First-principles data

crystal & space group & system & method & remark & result & lab value \\
\hline
tetragonal YAgS2 & P-42_1m, #113 & - & r²SCAN+D3(BJ) & - & E_f -1.65 eV per atom & - \\
cubic CrO2 & Pa-3, #205 & - & r2SCAN & - & volume per atom 8.7 Å³ per atom & CrO2 (P42/mnm): volume 9.50 Å³/atom (diffraction) \\
zinc-blende ZnS & - & +2% biaxial strain in the (110) plane & HSE06 & - & calculated smallest valence-to-conduction band gap at the same k-point 3.131 eV & unstrained ZnS (zincblende, F-43m): band gap 3.8 eV (direct) \\
tetragonal SrHfPtAs2 & I-4m2, #119 & - & r2SCAN & - & E_f -1.11 eV per atom & - \\
orthorhombic AgAlSeTe & I2_12_12_1, #24 & - & PBEsol & - & E_f -0.42 eV per atom & - \\
trigonal TaNbSi2C4 & P3m1, #156 & -4.5% biaxial strain in the (10-10) plane & r2SCAN & - & strain energy 73.96 meV atom⁻¹; mean biaxial stress (tension positive) -22.47 GPa & - \\
Ga5AlP3Sb3 & P3m1 & - & PBEsol & - & C44 33.08 GPa; Hill-averaged Poisson ratio 0.259; hardness (Vickers, empirical estimate) 5.574 GPa; longitudinal sound velocity vl (polycrystalline) 4.881 km s⁻¹; vt (polycrystal) 2.783 km s⁻¹; Debye temperature from elastic constants 318.3 K & - \\
trigonal SnGeSi & P-3m1, #164 & +5.4% shear strain between [11-20] and [1-100] & HSE06 & - & strain energy 10.96 meV atom⁻¹; shearing stress 2.526 GPa & - \\
cubic RhSn2 & Fm-3m, #225 & - & LDA & doubtful & DOS within ~0.4 eV of EF 0.419 states/eV per atom & - \\
monoclinic Ag2AcLaSe4 & P2/m, #10 & - & r2SCAN & doubtful & hole effective mass (harmonic mean over directions) 0.467 m0 & - \\
D019 Fe3Ga & P63/mmc & +1.6% uniaxial strain along [0001] & PET-OMat-S (machine-learned potential) & - & lowest optical phonon frequency at Γ (imaginary shown as negative) 124.8 cm-1 & - \\
defect chalcopyrite CdAl2Te4 & I-4, #82 & - & PBEsol & - & volume per atom 31.7 Å³ per atom & - \\